Simulation summary

Q: What does MEAM (force field) give for cubic Ni7W in Fm-3m, no. 225 (+2.4% uniaxial strain along [111])?
A: The strain energy is 7.592 meV per atom and the σ_uniaxial (tensile > 0) is 8.766 GPa.

Task: estimate the PET-OMat-S (machine-learned potential) result for HfV3Mo2Ge4 in Amm2 (remark: without LO-TO splitting).
Answer: maximum zone-center phonon frequency (no LO-TO splitting) 301 cm⁻¹

Q: What does HSE06 hybrid DFT give for tetragonal Fe3Ta2Hf in P4/mmm, no. 123?
A: The computed energy band gap is 0.0 eV.

Task: estimate the HSE06 hybrid DFT result for Ta7Nb in Pmmm.
Answer: electronic density of states near the Fermi level (within about 0.2 eV) 1.017 states/eV per atom

Q: What does HSE06+D3 give for hexaiodobenzene (C6I6) (-0.75% biaxial strain in the (001) plane)?
A: The cell parameter a is 8.857 Å, the unit-cell parameter b is 4.464 Å, the lattice parameter c is 18.04 Å, the mass density is 4.316 g/cm^3, the average nearest-neighbour interatomic distance is 1.746 Å and the minimum first-shell distance around I is 2.087 Å.
As measured, C6I6 (P21/c) has a = 8.87, b = 4.29 Å (on the paper's own axes).

Q: What does DFT (PBEsol) give for orthorhombic ordered In0.25Al0.75As in Amm2, no. 38?
A: The volume is 24 Å³ per atom.

Q: What does BLYP give for hexagonal BiCu2Ba2As in P-6m2, no. 187 (at 1.5 GPa)?
A: The computed energy band gap is 0.0 eV.

Task: estimate the DD-RSH-CAM result for rhombohedral SrCs2Te2O8 in R-3m, no. 166 (on the lattice of Cs2SrSe2O8).
Answer: computed minimum vertical band gap 7.018 eV

Q: What does r2SCAN meta-GGA give for tetragonal Zn4GeTeSe4 in I4/m, no. 87?
A: The mass density is 6.359 g/cm^3, the average nearest-neighbour interatomic distance is 2.606 Å, the cell parameter a is 8.562 Å, the lattice parameter c is 5.541 Å and the average distance from the Zn site to its 6 nearest neighbors is 2.723 Å.

Q: What does HSE06 hybrid DFT give for Ca2AuP in R3m?
A: The elastic Debye temperature θD is 216.8 K.

Q: What does MACE-MPA-0 (machine-learned potential) give for hexagonal NbC in P-6m2, no. 187?
A: The B0 is 338 GPa.
Measurements on NbC (Fm-3m) find a bulk modulus of 300 GPa (room-temperature experiment of Brown et al. 1966).

Task: estimate the PET-OMat-S (machine-learned potential) result for hexagonal GaNiIrSc in P6_3mc, no. 186.
Answer: formation energy per atom -0.6 eV per atom

Q: What does MACE-MPA-0 (machine-learned potential) give for monoclinic SnZn2As3 in Cm, no. 8 (Cm order)?
A: The formation energy per atom is -0.1 eV per atom.

Q: What does r2SCAN meta-GGA give for tetragonal Cu2Y2Li in P4/mbm, no. 127 (at 4 GPa)?
A: The volumetric strain is -6.110 %.

Q: What does HSE06 hybrid DFT give for tetragonal Mg4CsSbP2 in P4/mmm, no. 123?
A: The computed energy band gap is 1.6 eV.

Task: estimate the PET-OMat-S (machine-learned potential) result for Au2InSn in Pm (Pm order with 100% unlike pairs).
Answer: volume 24 Å³ per atom

Q: What does DFT-LDA give for hexagonal AuMgB4 in P6/mmm, no. 191?
A: The volume is 10 Å³ per atom.

Task: estimate the DFT (PBEsol) result for MnNi5Ga6 in Immm (-2% biaxial strain in the (001) plane) (remark: not the ground state).
Answer: cell parameter a 3.920 Å, unit-cell parameter b 5.815 Å, lattice parameter c 12.33 Å, mass density 9.056 g/cm^3, average nearest-neighbour interatomic distance 2.438 Å and minimum first-shell distance around Ga 2.422 Å

Task: estimate the DFT-LDA result for tetragonal ZnNiCr2 in P4/mmm, no. 123.
Answer: formation energy per atom 0.1 eV per atom

Q: What does DFT (PBEsol) give for monoclinic BiAu6Ag2Sb in C2, no. 5?
A: The mass density is 15.29 g/cm^3, the average nearest-neighbour interatomic distance is 2.904 Å, the cell parameter a is 5.109 Å, the unit-cell parameter b is 15.23 Å, the lattice parameter c is 5.068 Å and the conventional-cell β is 107.9 °.

Task: estimate the PET-OMAD-S (machine-learned potential) result for rhombohedral GaLi2Ba in R-3m, no. 166 (remark: without LO-TO splitting).
Answer: maximum zone-center phonon frequency (no LO-TO splitting) 346 cm⁻¹

Task: estimate the DFT-LDA result for beta-RuNb (remark: doubtful: the cell is unstable against strain in DFT).
Answer: elastic stiffness constant C11 163.2 GPa, elastic stiffness constant C12 317.3 GPa and elastic stiffness constant C44 77.24 GPa

Task: estimate the rSCAN result for tetragonal Sn4NiPd in P4/mmm, no. 123 (remark: doubtful: it includes the strain energy of another functional's geometry).
Answer: formation energy per atom -0.2 eV per atom

Q: What does HSE06 hybrid DFT give for Cu4ZnHgGe2S2Se6 in Cm (-1.5% biaxial strain in the (001) plane)?
A: The computed minimum vertical band gap is 0.873 eV.

Task: estimate the SOGGA result for ScFeSb in P63mc (spins alternating (0001) planes).
Answer: computed energy band gap 0.0 eV

Q: What does OFR2 give for monoclinic CrMo5 in C2/m, no. 12 (-0.5% uniaxial strain along [010])?
A: The electronic density of states near the Fermi level (within about 0.2 eV) is 0.623 states/eV per atom.

Q: What does HSE06 hybrid DFT give for trigonal InB7P6As2 in P3m1, no. 156?
A: The electronic density of states near the Fermi level (within about 0.4 eV) is 0.076 states/eV per atom.

Q: What does sX-LDA give for hexagonal InSc2S in P6_3/mmc, no. 194?
A: The electronic density of states near the Fermi level (within about 0.2 eV) is 0.466 states/eV per atom.

Q: What does r2SCAN+rVV10 give for orthorhombic CrSiO3 in Pmma, no. 51 (remark: not the ground state)?
A: The formation energy per atom is -2.6 eV per atom.

Task: estimate the TPSS result for monoclinic BiSr2SbO4BrCl in Pm, no. 6.
Answer: hole conductivity effective mass (directional harmonic mean) 1.566 mₑ

Q: What does DFT (PBEsol) give for CuV2O6 in Amm2?
A: The formation energy per atom is -1.8 eV per atom.

Q: What does SCAN+rVV10 give for FeCo4AgGa2 in P4/mmm (on the lattice of FeRh4AgGa2)?
A: The electronic density of states near the Fermi level (within about 0.2 eV) is 0.626 states/eV per atom, the electron spin polarization in an energy window around EF is -45.53 % and the maximum spin magnetic moment on a single atom is 3.029 μB.